First-principles data

| formula | symmetry | system | method | result | measured |
|---|---|---|---|---|---|
| ScCuSrS3 | Cmcm | - | DFT-r2SCAN | static k value 18 | - |
| RaPd2P | P4/nmm | - | r2SCAN+rVV10 | volume per atom 24 Å3/atom | - |
| CuPtBa2P2 | Pmm2 | wavelength: 633, thickness: 10 | DFT-PBEsol | lowest of the three principal plasma energies 0.66 eV; power reflection coefficient at 633 nm 53 %; Q_LSP (−ε′/ε″) at 633 nm 0.19; CIELAB L* 73; a* (redness/greenness) -1; CIELAB b* 27 | - |
| BiTeI | Pnma | - | DFT-HSE06 | theoretical bandgap energy 1.7 eV | BiTeI (P3m1): optical gap 0.39 eV (295 K, absorption) |
| A15 Mo3Ge | - | - | DFT-r2SCAN | formation energy -0.2 eV per atom | formation enthalpy -0.0544 eV/atom |
| SnAl2GaLa2 | Imm2 | - | DFT-PBEsol | logarithmically averaged phonon energy ħω_log 10.9 meV; London magnetic penetration depth of the defect-free crystal 78 nm; ξ_clean 1341 nm; twice the first moment of the Eliashberg function α²F(ω) 86 meV² | - |
| CaSb2O6 | P63/mcm | - | DFT-r2SCAN | volume per atom 14 Å3/atom | CaSb2O6 (P-31m): volume 13.27 Å³/atom (294 K, diffraction) |
| Ti2Mg3B10 | P6/mmm | - | DFT-r2SCAN | formation energy -0.6 eV per atom | - |
| Li2CdTeI2 | Imm2 | - | r2SCAN+rVV10 | theoretical bandgap energy 2.8 eV | - |
| Li2IrN | Immm | - | PBEsol with the coupling to phonons | electronic specific heat coefficient γ 3.07 mJ/(mol K²) | - |
| AlLaPbS4 | P21 | - | an optimally tuned hybrid (PBE-based, with a spin-orbit correction) | theoretical direct–fundamental bandgap difference (optimally tuned hybrid functional) 0.14 eV | - |
| BiW2O6 | P4/mmm | - | DFT-r2SCAN | rms electron velocity at the Fermi level 5.37 10⁵ m/s | - |